Computed values

* Ga4AlN3As2 (Imm2): DFT (LDA) volume per atom 14.5 A^3/atom
* TiRh2Al3 (P4/mmm): HISS volume per atom 13.9 A^3/atom
* CrZrCN (R3m): rVV10 (remark: not the ground state) volume per atom 11.0 A^3/atom
* W3Rh5 (Amm2, #38): HISS+SOC volume per atom 14.0 A^3/atom
* ordered Mg0.5Cd0.5Te (Cm, #8): DFT-PBEsol volume per atom 33.7 A^3/atom
* calcium acetylide (P42/mnm, #136): rev-vdW-DF2 volume per atom 17.0 A^3/atom; vs measured: CaC2 (P-1): volume = 16.32 Å³/atom (diffraction)
* CdZn4Se4Te (R3m, #160), +0.8% biaxial strain in the (11-20) plane: SOGGA volume per atom 24.5 A^3/atom
* L12 Pt3In (Pm-3m), +3.6% uniaxial strain along [001]: DFT (LDA) volume per atom 15.7 A^3/atom; vs measured: unstrained Pt3In (Pm-3m): volume = 15.86 Å³/atom (diffraction)
* NbPt2Ni (C2/m): DFT-HSE06 volume per atom 14.5 A^3/atom
* PbTi2O5 (C2): r²SCAN+rVV10 volume per atom 12.2 A^3/atom
* Cs2MgPbSe4 (I-42m, #121): DFT-PBEsol volume per atom 32.4 A^3/atom
* barium iron tantalate (Fm-3m, #225): LDA+U (remark: not the ground state) volume per atom 12.9 A^3/atom
* Mn3Co4Si (I4/mmm): PET-OMat-S (machine-learned potential) volume per atom 11.4 A^3/atom
* Ba3Ti2O7 (Fmm2, #42), at 7.5 GPa: MACE-MPA-0 (machine-learned potential) volume per atom 13.9 A^3/atom
* Sn3Ge5 (P-4m2): PET-MAD-S 1.6 (machine-learned potential) volume per atom 27.5 A^3/atom
* germyl chloride (Cmc21, #36), at 1.5 GPa: rev-vdW-DF2 volume per atom 14.2 A^3/atom